r2SCAN run on Y2ZrNi2 (R-3, #148) finished: heat of formation = -0.3 eV atom⁻¹
VASP (r²SCAN) run on InP:Cd (N_Cd = 1.2×10¹⁵ cm⁻³, ε = +0.52%) finished: impurity ionization energy = 43.0 meV, r_rms = 2.39 nm, carrier freeze-out point = 80.8 K
PBEsol run on Ca2H2S3 (R-3m) finished: magnetization M = 0.0 Bohr magnetons per atom
PBEsol run on Ba2PdH2 (I4/mmm) finished: magnetization M = 0.0 Bohr magnetons per atom
r²SCAN (on a learned potential's structures, which DFT didn't relax again where its forces were small, with any size correction from that potential's own relaxations) run on CuTaRe2S4 (P-1, #2), ion: Cu, by: vacancy, directions: 3 finished: copper vacancy migration energy for three-dimensional diffusion = 0.55 eV
r2SCAN run on SrAl2S4 (I422, #97) finished: atomic volume = 24 Å³ per atom
effective-mass theory with HSE06 parameters and dopant level, in ionisation statistics run on strained GaAs:Ge with N_Ge = 2×10¹³ cm⁻³ and ε = +0.3% finished: carrier freeze-out point = 39.3 K
r2SCAN run on rutile FeF2 (P42/mnm) finished: atomic volume = 12 Å³ per atom [lab value: volume 12.17 Å³/atom (diffraction)]
r2SCAN run on LaPtGeSi2 (I4mm) finished: heat of formation = -0.8 eV atom⁻¹
r2SCAN run on Cu2Al (Fddd) finished: atomic volume = 12 Å³ per atom
PBEsol run on ErNiPb (F-43m, #216) finished: atomic volume = 22 Å³ per atom
r²SCAN+rVV10 run on Mg2GaTaO6 (R3, #146) finished: heat of formation = -2.9 eV atom⁻¹
RPBE run on AcPd2 (I4/mmm, #139), (001) surface finished: E_ads(H) from RPBE = -0.67 eV, RPBE adsorption energy of CO = -1.19 eV, H adsorption energy minus CO adsorption energy (RPBE) = 0.52 eV
VASP (PBEsol with hybrid band edges) run on crystal of SnSe grown at anion share 1 and a temperature of 340 °C, with sodium doping of 10^18.68 per cm³ finished: log₁₀(p/cm⁻³) = 18.70, log10 of the compensating charge concentration in cm⁻³ = 12.01, μ − μ_sat = -0.228 eV
the study of a defect (r²SCAN, against HSE06's band edges, with one trapped carrier's self-interaction removed) run on CaMgS2 (R-3m, #166), Li dopant on a Mg site (Li(Mg)) finished: defect formation energy E_f (EF at midgap, most favorable chemical potentials) = -0.31 eV
r2SCAN run on AcPtSi (I4_1md, #109) finished: D_calc = 10.47 g/cm3, energy relative to the most stable decomposition products = -60 meV atom⁻¹, E_coh = 5.80 eV atom⁻¹, DOS at EF = 0.61 per eV per atom